GdCrO3 (gadolinium chromite) in No. 62, (121) surface plane | r²SCAN+U | surface energy: 1.6 J/m2
W3P in I-42m | DFT-r2SCAN | shear modulus: 115 GPa | Young's modulus: 308 GPa
CuMgInTe3 in No. 20 | r²SCAN with the gap of HSE06, with independent particles | film's extinction coefficient k at 248 nm: 1.81 | film's refractive index n at 248 nm: 2.78
rhombohedral Sb2Te3 in R-3m | r²SCAN+rVV10 | shear modulus: 20.2 GPa | Young's modulus: 49.8 GPa [lab value: shear modulus 18 GPa (polycrystal, 300 K, resonant ultrasound), Young's modulus 45 GPa (polycrystal, 300 K, resonant ultrasound)]